First-principles data

PBEsol predicts that Ta4WN5 (P-6m2) has a V/N of 10.5 Å³/atom.
PBE+U gives GdSO4F (Pnma) a lattice parameter along the a axis of 8.534 Å, a unit-cell parameter b of 7.096 Å and a c lattice constant of 6.507 Å. Experiment gives GdSO4F (Pnma) a = 8.436, b = 7.018, c = 6.434 Å (single crystal, single-crystal structure determination, on the paper's own axes).
PBE gives TaRuCoAl (P4mm) a V/N of 14.0 Å³/atom.
PBE+D3(BJ) gives LiTi3Se6 (P-3m1) a V/N of 19.4 Å³/atom.
MACE-MPA-0 (machine-learned potential) predicts that InAlP2 (P-4m2) (-1% uniaxial strain along [001]) (remark: without LO-TO splitting) has a top zone-centre optical mode of 394 cm⁻¹.
Stillinger-Weber (force field) predicts that Cd2SeTe (P3m1) (-1.5% biaxial strain in the (11-20) plane, other dimensions held) has an E_strained − E_unstrained of 4.916 meV atom⁻¹ and a mean biaxial stress (tension positive) of -1.749 GPa.
PET-OMat-S (machine-learned potential) gives CoFe (Cmmm) an E − E(CuPt-type) of -73.19 meV atom⁻¹.
PBEsol gives C14 TiMn2 (-1.5% biaxial strain in the (0001) plane) a V/N of 12.0 Å³/atom. Measurements on unstrained TiMn2 (P63/mmc) find a volume of 13.38 Å³/atom (diffraction).
LDA predicts that CaMnPb (P4/nmm) (remark: not the ground state) has a magnetic moment of 1.34 μB/atom.
LDA gives PtTe (R-3m) (remark: doubtful: it includes the strain energy of another functional's geometry) a ΔEf of -0.35 eV/atom.
PBE predicts that Na2CsS3 (Amm2) (remark: doubtful) has a direction-averaged hole mass mh (harmonic mean) of 1.466 m_e.
LDA predicts that orthorhombic zinc silicon nitride (Pna21) (at 20 GPa) has a V/N of 9.3 Å³/atom.
LDA gives Zn2SeTe (R-3m) a ΔEf of -0.28 eV/atom.
HSE06 predicts that 2H-tungsten ditelluride (P63/mmc) has a calculated energy band gap of 1.19 eV. Experiment gives WTe2 (1T', 6-layer polytype) a band gap of 0.06 eV (quantum spin Hall monolayer on bilayer graphene/6H-SiC, ARPES).
r2SCAN gives Rb3K3NiO4 (P63mc) a largest local spin magnetic moment μ_spin of 1.610 Bohr magnetons.
PBEsol gives W2MoO9 (P-3m1) (-0.8% uniaxial strain along [0001]) a calculated Eg (direct) of 0.508 eV.
PBEsol gives Hf2ZrTiO8 (P-42m) (+1.5% uniaxial strain along [100]) a c lattice constant of 5.018 Å, a ρ_calc of 8.096 g/cc, a nearest-neighbor distance averaged over all atoms of 1.987 Å, a shortest Ti–neighbor distance in the first coordination shell of 1.862 Å, a longest Ti bond length in the first coordination shell of 1.862 Å and an average strain perpendicular to the loading direction of -0.403 %.
r2SCAN predicts that Rb3CdNi2F9 (P4/mmm) has a largest local spin magnetic moment μ_spin of 1.780 Bohr magnetons.
r2SCAN+rVV10 predicts that InScO3 (P63/mmc) has a calculated energy band gap of 2.91 eV.
LDA predicts that matlockite-type BaFBr (P4/nmm) has a mean clamped-ion dielectric constant of 3.395, a n∞ (orientational average) of 1.843 and a birefringence Δn (ne − no) of -0.023. In experiments on BaFBr (P4/nmm), the refractive index is 1.738 (powder, at 589 nm, in the basal plane, grain immersion in white light).
MACE-MPA-0 (machine-learned potential) gives Cd2BiTaO6 (R-3) (-2% biaxial strain in the (0001) plane) an E_strained − E_unstrained of 9.100 meV atom⁻¹ and a mean biaxial stress (tension positive) of -5.038 GPa.
SevenNet-l3i5 (machine-learned potential) gives Cu6AlGa (Pmm2) a shear modulus (VRH average) of 31.94 GPa and a modulus of elasticity (Hill average) of 88.76 GPa.
PBE predicts that 4H-ZnS (P63mc) (started as P63mc) has a ΔEf of -0.80 eV/atom. As measured, ZnS (sphalerite, F-43m) has a formation enthalpy of -206 kJ/mol (298 K).
PBEsol predicts that TiCo (Pm-3m) (remark: doubtful) has a lattice parameter along the a axis of 2.930 Å, a ρ_calc of 7.050 g/cc and a nearest-neighbor distance averaged over all atoms of 2.537 Å. When it is measured, a = 2.995 Å (CsCl type).
MACE-MPA-0 (machine-learned potential) predicts that SnTiO3 (Imma) has a shear modulus (VRH average) of 69.29 GPa, a modulus of elasticity (Hill average) of 181.4 GPa, a νH of 0.309, a polycrystalline longitudinal sound velocity of 6.606 km s⁻¹, a polycrystalline shear wave velocity of 3.471 km s⁻¹ and an elastic-constant Debye temperature TD of 499.4 K.
PBEsol predicts that As3Sb (Pm) has a lattice parameter along the a axis of 4.157 Å, a unit-cell parameter b of 3.922 Å, a c lattice constant of 5.734 Å, a ρ_calc of 6.177 g/cc, a nearest-neighbor distance averaged over all atoms of 2.576 Å and a conventional unit-cell parameter β of 94.97 °.
HSE06@PBE predicts that an ultrathin sheet of BiInSe2Te has a calculated Eg (direct) of 1.725 eV.
r2SCAN+D4 gives B1 silver chloride (+3% uniaxial strain along [001], other dimensions held) (remark: without LO-TO splitting) a top zone-centre optical mode of 122 cm⁻¹. Experiment gives unstrained AgCl (Fm-3m) a highest zone-centre phonon of 105 cm⁻¹ (290 K, far-infrared reflection).
PBEsol+D3(BJ) gives Sn2GeSiO8 (Cmm2) (-4.5% uniaxial strain along [001]) a calculated energy band gap of 1.84 eV.
PBEsol gives TiWO4 (I-4m2) a ΔEf of -2.47 eV/atom.
r2SCAN predicts that Mg2ZnHgSTe3 (Pmm2) (-0.5% biaxial strain in the (001) plane) has an electron effective mass m* of 0.15 m_e.
r2SCAN gives CSiO4 (Imm2) (at 7.5 GPa) a ρ_calc of 2.514 g/cc, a nearest-neighbor distance averaged over all atoms of 1.415 Å and an average distance from the C site to its 4 nearest neighbors of 1.362 Å.